Simulation summary

With RPBE, we obtain for Cu on the Fe site (CuFe) in awaruite (Ni3Fe) (1 in every 8 substituted) (remark: doubtful) a net μ_spin per cell of 35.62 μ_B.

Calculations on the (001) surface of ZrTi4N5 (I4/m) (8.6 Å film) with PBEsol yield a work function φ of 2.70 eV.

With WC, we obtain for trigonal Ru2Co3AgAl6 (P-3m1) (remark: doubtful: it includes the strain energy of another functional's geometry) a ΔHf of -0.49 eV/atom.

Calculations on monoclinic Al4GeO8 (C2/m) with rigid-ion Morse (force field) yield a shear modulus (VRH average) of 97.67 GPa, a Hill Young's modulus EH of 252.1 GPa, a Poisson's ratio νH in the Hill approximation of 0.291, a vL (polycrystal) of 8.966 km/s, a vt (polycrystal) of 4.870 km/s and a Debye temperature from elastic constants of 761.9 K.

With optB88-vdW, we obtain for orthorhombic PbCd4Se5 (Imm2) an electron effective mass m* of 0.72 m0.

Measurements on InN (P63mc) find a volume of 15.39 Å³/atom (diffraction). Calculations on InN (F-43m) with r2SCAN yield an atomic volume of 15.6 A^3/atom.

Calculations on the (001) surface of IrCoSi2 (P21) (9.2 Å film) with revPBE (remark: doubtful: it includes the strain energy of another functional's geometry) yield a surface energy σ of 1.53 J/m².

Calculations on monoclinic TiMoN2O2 (C2/m) with PBEsol (remark: without LO-TO splitting) yield a maximum zone-center phonon frequency (no LO-TO splitting) of 968 cm-1.

Calculations on the ε-Ag3Sn(100) surface (7.3 Å thin film) with SevenNet-l3i5 (machine-learned potential) yield a surface energy σ of 0.52 J/m².

With vdW-DF-cx, we obtain for Cl on the S site (ClS) in hexagonal TaMoS2Se2 (P-6m2) (1 in every 8 substituted) (remark: doubtful: it includes the strain energy of another functional's geometry) a ΔE_sub of -0.59 eV.

Calculations on a neutral O vacancy (next to 6 Mg) in Mg3ZnO4 (Pm-3m) (32-atom cell, from the pure elements) with MACE-MPA-0+D3(BJ) (machine-learned potential) yield a ΔEf of 7.81 eV.

Calculations on the tetragonal PtPdSi(100) surface (I-4m2) (6.0 Å thin film) with r2SCAN (remark: doubtful) yield a work function φ of 4.91 eV.

With PET-OMat-S (machine-learned potential), we obtain for cubic AlGa3N4 (P-43m) a K0 of 173 GPa.

With PBEsol, we obtain for Li6SbAs (Amm2) an atomic volume of 17.7 A^3/atom.

Calculations on triclinic LaB2O4Br (P-1) with MACE-MPA-0 (machine-learned potential) yield an atomic volume of 14.5 A^3/atom.

With HSE06@PBE, we obtain for the (110) surface plane of sinoite (disilicon dinitride oxide) (18.9 Å thin film) a calculated band-gap energy of 5.21 eV.

With MACE-MPA-0+D3(BJ) (machine-learned potential), we obtain for B on the Si site (BSi) in 2H-carborundum (-0.75% (0001) epitaxial strain, dopant fraction 1/18) a ΔE_sub of 1.69 eV.

Calculations on a neutral vacancy on the Ag sublattice (VAg) (next to 8 Ag and 4 Au) in tetragonal AuAg9InSn (P4mm) (24-atom cell, μi = μi(pure element)) with rSCAN (remark: doubtful: it includes the strain energy of another functional's geometry) yield a ΔEf of 0.79 eV.

Calculations on the monoclinic GeSiN2O(010) surface (Cm) (4.5 Å thin film) with PBE+D3(BJ) yield an ionization potential (IP) of 6.20 eV.

With revPBE, we obtain for a nanosheet of NbMoS4 (in-plane strain εxx = εyy = -1%) a work function φ of 5.89 eV.

With LDA (VWN), we obtain for the tetragonal CoNi(110) surface (P4/mmm) (5.2 Å thin film) (remark: doubtful: it includes the strain energy of another functional's geometry) a surface energy σ of 3.12 J/m².

With PBE, we obtain for Cl on the C site (ClC) in triclinic Hf2CN (P-1) (1 in every 8 substituted) a ΔE_sub of 2.70 eV.

With PBEsol, we obtain for the (11-20) surface of CSi2 (P3m1) (8.0 Å film) a surface energy σ of 1.49 J/m².

With PET-OMAD-S (machine-learned potential), we obtain for Zn on the Sn site (ZnSn) in tetragonal GaSn (I-4m2) (1 in every 16 substituted) a ΔE_sub of 0.36 eV.